First-principles data

At the DFT-r2SCAN level, Cs2SeCl4Br2 (I4/mmm) (-1.5% biaxial strain in the (001) plane) shows a low-frequency dielectric constant of 6.9. According to DFT-PBEsol, MgZn3Se2STe (Pm) (remark: doubtful) has a low-frequency dielectric constant of 9.7. According to DFT-r2SCAN, HfZr2SnO8 (P-42m) has a low-frequency dielectric constant of 35.3. At the r²SCAN+D4 level, Sr2Bi2O7 (Imma) (remark: doubtful) shows a low-frequency dielectric constant of 18.2. At the DFT-r2SCAN level, barium zincate (Cmcm) shows a low-frequency dielectric constant of 17.1. In the lab, unstrained ZnAl2O4 (Fd-3m) shows a static permittivity of 8.5 (microwave dielectric measurement). According to DFT-r2SCAN, ZnAl2O4 spinel (Fd-3m) (-2% biaxial strain in the (110) plane) has a low-frequency dielectric constant of 8.2. At the DFT-r2SCAN level, Sr2Sn3O8 (C2/m) shows a low-frequency dielectric constant of 8.8. At the DFT-r2SCAN level, CsSrCO3F (P-6m2) (+1.5% biaxial strain in the (11-20) plane, other dimensions held) shows a low-frequency dielectric constant of 7.0. At the DFT-PBEsol level, Ba3Lu2O6 (I4/mmm) shows a low-frequency dielectric constant of 27.5. At the SOGGA level, CsHF (C2/m) (at 3 GPa) shows a low-frequency dielectric constant of 6.0. According to DFT-PBEsol, Sc2InAlN4 (Pm) (-1% uniaxial strain along [010]) has a low-frequency dielectric constant of 12.8. According to DFT-r2SCAN, SrAl4O7 (C2/c) (+1% biaxial strain in the (001) plane) has a low-frequency dielectric constant of 7.4. At the DFT-r2SCAN level, BeAg2GeS4 (I-4) shows a low-frequency dielectric constant of 9.1. At the DFT-PBEsol level, Lu2MoO6 (I-42m) shows a low-frequency dielectric constant of 12.2. At the DFT-r2SCAN level, Rb2K2BeAsP (R3m) shows a low-frequency dielectric constant of 7.8. At the DFT-r2SCAN level, Ca4NBiTe (Cmcm) shows a low-frequency dielectric constant of 17.8. According to DFT-r2SCAN, Sr5S4Se (C2/m) has a low-frequency dielectric constant of 10.6. According to r²SCAN+D3(BJ)-ATM, Na2H2ClF3 (Pm) has a low-frequency dielectric constant of 5.0. According to DFT-PBEsol, GaPO2Se2 (P1) has a low-frequency dielectric constant of 8.1. At the DFT-PBEsol level, RbMgH2F (P4/mmm) (+2.25% uniaxial strain along [110]) shows a low-frequency dielectric constant of 8.8. According to DFT-PBEsol, Ba2CuO2F (R-3m) (-1% biaxial strain in the (0001) plane) has a low-frequency dielectric constant of 12.2. As measured, unstrained Ta2O5 (phase not stated) has a static permittivity of 25 (bulk material). According to DFT-r2SCAN, tantala (Fdd2) (on the lattice of V2O5) has a low-frequency dielectric constant of 32.1. At the DFT-PBEsol level, Be2AuGaSe4 (I-42m) (remark: doubtful) shows a low-frequency dielectric constant of 11.6. At the r²SCAN+D3(BJ) level, SrO2 (Cmcm) (+1.5% uniaxial strain along [001]) shows a low-frequency dielectric constant of 6.7.